First-principles data

We ran optB86b-vdW+SOC on Fe3PdC [Pm-3m] and found that its theoretical VBM–CBM gap is 0.00 eV.
When ordered Cs0.25Rb0.75Cl2 [Cm] is calculated with HSE06, the theoretical VBM–CBM gap is 3.34 eV.
We ran MS0 on La7In [Fm-3m] (ε_[110] = +4.5%, uniaxial) and found that its theoretical VBM–CBM gap is 0.00 eV.
We ran HSE06 on CdGa4P4Se [R3m] and found that its theoretical VBM–CBM gap is 2.15 eV.
In experiments on unstrained CdSnP2 (I-42d), the band gap is 1.23 eV (77 K, direct, A transition, photoluminescence). We ran rMGGAC on cadmium tin diphosphide chalcopyrite ([001]–[100] shear strain: +6.75%) and found that its theoretical VBM–CBM gap is 1.28 eV.
We ran rVV10 on IrSnSe4 [C2/m] (-0.8% biaxial strain in the (100) plane) and found that its theoretical VBM–CBM gap is 0.00 eV.
When Si4C3Ge [I-42m] is calculated with vdW-DF3-opt2, the theoretical VBM–CBM gap is 0.17 eV.
We ran PBE0 on ordered AlP0.5Sb0.5 [P3m1] (P = 2 GPa) and found that its theoretical VBM–CBM gap is 1.63 eV.
We ran MS2 on ZrAuGa [F-43m] and found that its theoretical VBM–CBM gap is 0.65 eV.
We ran vdW-DF3-opt1 on Pb4As2ClBr [P2/m] and found that its theoretical VBM–CBM gap is 0.00 eV.
When ordered Hf0.25Ti0.75N [Pmm2] is calculated with HSE06, the theoretical VBM–CBM gap is 0.00 eV.
As measured, MoC (NaCl type, Fm-3m) has a band gap of 0 eV (a metal, no gap). We ran WC on gamma'-molybdenum monocarbide and found that its theoretical VBM–CBM gap is 0.00 eV.
We ran GLLB-SC on GaAl2P3 [P3m1] and found that its theoretical VBM–CBM gap is 2.68 eV.
When Na2SnZrS4 [P2/m] is calculated with M06-SX, the theoretical VBM–CBM gap is 0.41 eV.
When LuHAt2 [P6_3/mmc] is calculated with DD-RSH-CAM, the theoretical VBM–CBM gap is 3.53 eV.
When Pb4CdSTe4 [R-3m] is calculated with HSE06, the theoretical VBM–CBM gap is 0.88 eV.
We ran HSE12s on Co2MnAl [P4/mmm] and found that its theoretical VBM–CBM gap is 0.00 eV.
When LaAgGa2 [R-3m] is calculated with HSE06, the theoretical VBM–CBM gap is 0.00 eV.
We ran DD-PBE0+SOC on Ba2LaTaO6 [P2_1/c] and found that its theoretical VBM–CBM gap is 5.67 eV.
We ran revTPSS on ordered Sc0.75Ga0.25N [Pmmm] and found that its theoretical VBM–CBM gap is 0.49 eV.
We ran LDA on Cu2CdSiSeTe3 [Cm] (ε_[100] = -2%, uniaxial) and found that its theoretical VBM–CBM gap is 0.24 eV.
We ran HSE06 on Sr2HgO3 [R-3m] (constrained to the Ba2HgO3 lattice) and found that its theoretical VBM–CBM gap is 3.17 eV.
When Ga6PN3Sb2 [Cm] is calculated with GGA-PBEsol, the theoretical VBM–CBM gap is 0.00 eV.
When MgMnC2O6 [R-3] (-1% (10-10) biaxial strain) is calculated with HSE06, the theoretical VBM–CBM gap is 5.48 eV.
We ran evGW0@r2SCAN on BeZn2CdS4 [P-42m] (constrained to the BeZn2CdSe4 lattice) and found that its theoretical VBM–CBM gap is 3.04 eV.
When TiRuCN [P-3m1] is calculated with optB88-vdW, the theoretical VBM–CBM gap is 0.00 eV.
Experiment gives unstrained CuNbO3 (C2/m) a band gap of 1.89 eV (powder, diffuse reflectance). We ran GW (G₀W₀@r2SCAN) on CuNbO3 [C2/m] (+2% biaxial strain in the (001) plane) and found that its theoretical VBM–CBM gap is 2.27 eV.
We ran HSE06 on LaAuSe2 [Pnnm] (-1.5% (010) biaxial strain) and found that its theoretical VBM–CBM gap is 2.19 eV.
When B5N3PAs [Imm2] is calculated with HSE06, the theoretical VBM–CBM gap is 1.31 eV.
We ran HSE06 on Pb2TeBr2 [C2/m] and found that its theoretical VBM–CBM gap is 2.26 eV.
We ran HSE06 on SnGeO4 [Cmmm] (+1.5% biaxial strain in the (001) plane) and found that its theoretical VBM–CBM gap is 2.75 eV.
We ran GGA-PBEsol on ZrAuIn [F-43m] (constrained to the TiAuIn lattice) and found that its theoretical VBM–CBM gap is 0.52 eV.